- beta-silicon nitride (P63/m): r2SCAN meta-GGA calculated largest Eg near the Fermi energy 5.098 eV, calculated energy gap between occupied and unoccupied states 5.098 eV [observed: Si3N4 (amorphous): band gap 5.0 eV (approximate value)]
- Cd3ZnSeTe3 (R3m), neutral Cd-on-Zn antisite, 32-atom supercell: vdW-DF-cx calculated largest Eg near the Fermi energy 0.438 eV, calculated energy gap between occupied and unoccupied states 0.438 eV
- Ga5AlN6 (gallium aluminum nitride) (R3): PBE0@PBE calculated largest Eg near the Fermi energy 4.216 eV, calculated energy gap between occupied and unoccupied states 4.216 eV
- hafnium diselenide (HfSe2), two-dimensional (2D) nanosheet: HSE06+D3(BJ)-ATM calculated largest Eg near the Fermi energy 1.145 eV, calculated energy gap between occupied and unoccupied states 1.145 eV
- Mg3S2Se (P-3m1), Te incorporated on the Se sublattice, 1 in every 4 substituted: RPBE calculated largest Eg near the Fermi energy 1.603 eV, calculated energy gap between occupied and unoccupied states 1.603 eV
- GeBi4Te7 (P-3m1): PBEsol0 calculated largest Eg near the Fermi energy 1.496 eV, calculated energy gap between occupied and unoccupied states 1.496 eV [observed: band gap 0.22 eV (0 K)]
- MoSSe, Cl substituting for Se in a sheet, 8.33% Cl: DFT (PBEsol) calculated largest Eg near the Fermi energy 1.451 eV, calculated energy gap between occupied and unoccupied states 0.000 eV
- H2NiO2 (P-3m1), Cu substituting for Ni, 1 in 9: DFT-LDA (remark: doubtful) calculated largest Eg near the Fermi energy 0.335 eV, calculated energy gap between occupied and unoccupied states 0.000 eV [observed: undoped H2NiO2 (P-3m1): band gap 3.5 eV (powder, UV-Vis diffuse reflectance edge)]
- hexagonal zinc selenide, neutral H at an interstitial site, 36-atom supercell: HSE06@PBE (remark: doubtful) calculated largest Eg near the Fermi energy 1.276 eV [observed: undoped ZnSe (wurtzite, P63mc): band gap 2.8 eV (0 K, direct)]
- yttrium orthoaluminate (YAlO3) (Imma), Hf incorporated on the Y sublattice, 1 in every 8 substituted: AM05 calculated largest Eg near the Fermi energy 4.228 eV, calculated energy gap between occupied and unoccupied states 0.000 eV
- InAlPAs (R3m), Zn substituting for Al, 1 in 7: PBE+D3(BJ) calculated largest Eg near the Fermi energy 1.136 eV, calculated energy gap between occupied and unoccupied states 0.000 eV
- CdZnSiO4 (I212121): HSE06@PBE calculated largest Eg near the Fermi energy 3.877 eV, calculated energy gap between occupied and unoccupied states 3.877 eV
- MgInAlO4 (magnesium indium aluminum oxide) (R3m), Si incorporated on the Al sublattice, 1 in every 4 substituted: r2SCAN meta-GGA calculated largest Eg near the Fermi energy 3.129 eV, calculated energy gap between occupied and unoccupied states 0.000 eV
- cubic strontium titanate (Pm-3m), Ag incorporated on the Sr sublattice, 1 in every 8 substituted: TPSS calculated largest Eg near the Fermi energy 1.977 eV, calculated energy gap between occupied and unoccupied states 0.000 eV [observed: undoped SrTiO3 (Pm-3m): band gap 3.2 eV (powder, photoelectrochemical photocurrent spectrum)]
- InAlGa2O6 (indium aluminum gallium oxide) (Cm), neutral vacancy on the Ga sublattice (site 2 of 2), 30-atom supercell: DFT-LDA calculated largest Eg near the Fermi energy 1.978 eV, calculated energy gap between occupied and unoccupied states 0.000 eV
- InGaAl4P4As2 (C2): DFT (PBEsol) calculated largest Eg near the Fermi energy 1.329 eV, calculated energy gap between occupied and unoccupied states 1.329 eV
- NaLaOSe (R3m), As incorporated on the Se sublattice, 1 in every 13 substituted: r2SCAN meta-GGA calculated largest Eg near the Fermi energy 1.821 eV, calculated energy gap between occupied and unoccupied states 0.000 eV
- CuAu-ordered InGaP2, neutral vacancy on the P sublattice, 32-atom supercell: DFT (PBEsol) (remark: doubtful: the moment doesn't fit the electron count, so bands are partly filled on this k-mesh) calculated largest Eg near the Fermi energy 0.730 eV, calculated energy gap between occupied and unoccupied states 0.000 eV [observed: undoped InGaP2 (phase not stated): band gap 1.86 eV (lattice-matched to GaAs; varies with ordering)]
- InAl2P2As (Imm2): HSE06 hybrid DFT calculated largest Eg near the Fermi energy 1.910 eV, calculated energy gap between occupied and unoccupied states 1.910 eV
- half-Heusler ScNiSb (F-43m): PBE0 calculated largest Eg near the Fermi energy 1.040 eV, calculated energy gap between occupied and unoccupied states 1.040 eV [observed: band gap 0.38 eV (Arrhenius fit of resistivity)]
- GeSiO4 (P21): HSE06@PBE calculated largest Eg near the Fermi energy 6.103 eV, calculated energy gap between occupied and unoccupied states 6.103 eV
- CdZnSe2 (P3m1), Te substituting for Se (next to 3 Cd and 1 Zn), 1 in 16: DFT-LDA calculated largest Eg near the Fermi energy 0.233 eV, calculated energy gap between occupied and unoccupied states 0.233 eV [observed: undoped CdZnSe2 (alloy, F-43m): band gap 2.1 eV (experimental value quoted from Adachi's 2009 compilation)]
- GeSi3O8 (P2/m): r2SCAN+rVV10 calculated largest Eg near the Fermi energy 4.669 eV, calculated energy gap between occupied and unoccupied states 4.669 eV
- Mg2CdZn3O6 (magnesium cadmium zinc oxide) (P3m1): PBE0 calculated largest Eg near the Fermi energy 2.540 eV, calculated energy gap between occupied and unoccupied states 2.540 eV
- potassium chromium disulfide (KCrS2) (R-3m), Sr incorporated on the K sublattice, 1 in every 7 substituted: DFT (PBEsol) calculated largest Eg near the Fermi energy 0.702 eV, calculated energy gap between occupied and unoccupied states 0.000 eV
- BiAuO3 (bismuth gold oxide) (Ama2), N incorporated on the O sublattice (1-fold site), dopant: N, 8.33%: DFT (PBE) calculated largest Eg near the Fermi energy 0.643 eV, calculated energy gap between occupied and unoccupied states 0.000 eV
- MgZn4O5 (magnesium zinc oxide) (C2/m), Ni incorporated on the Zn sublattice (site 1 of 2), 1 in every 12 substituted: DFT-LDA calculated largest Eg near the Fermi energy 0.823 eV, calculated energy gap between occupied and unoccupied states 0.823 eV [observed: Mg0.2Zn0.8O (wurtzite, P63mc): band gap 3.58 eV (film, 300 K, UV-Vis transmittance and reflectance)]
- tetragonal rutile-type tin dioxide, biaxially strained by +3% in the (001) plane: DFT (PBEsol) calculated largest Eg near the Fermi energy 0.445 eV, calculated energy gap between occupied and unoccupied states 0.445 eV [observed: unstrained SnO2 (P42/mnm): band gap 3.6 eV (300 K, optical)]
- Cu10Hg2Sb4S13 (I-42m): PBE+D3(BJ) calculated largest Eg near the Fermi energy 0.279 eV, calculated energy gap between occupied and unoccupied states 0.000 eV
- 4H-silicon carbide (P63mc), N incorporated on the C sublattice (site 1 of 2), 1 in every 16 substituted: RPBE calculated largest Eg near the Fermi energy 1.797 eV, calculated energy gap between occupied and unoccupied states 0.000 eV [observed: undoped SiC (4-layer polytype, P63mc): band gap 3.27 eV (optical)]
- MgZnO2 (magnesium zinc oxide) (P3m1), neutral H at an interstitial site, 36-atom supercell: DFT (PBE) calculated largest Eg near the Fermi energy 1.536 eV, calculated energy gap between occupied and unoccupied states 0.000 eV [observed: Mg0.5Zn0.5O (alloy): band gap 4.5 eV (film)]
- Y3ScO6 (R3), Hf substituting for Y (site 2 of 3), 1 in 9: AM05 calculated largest Eg near the Fermi energy 4.311 eV, calculated energy gap between occupied and unoccupied states 0.000 eV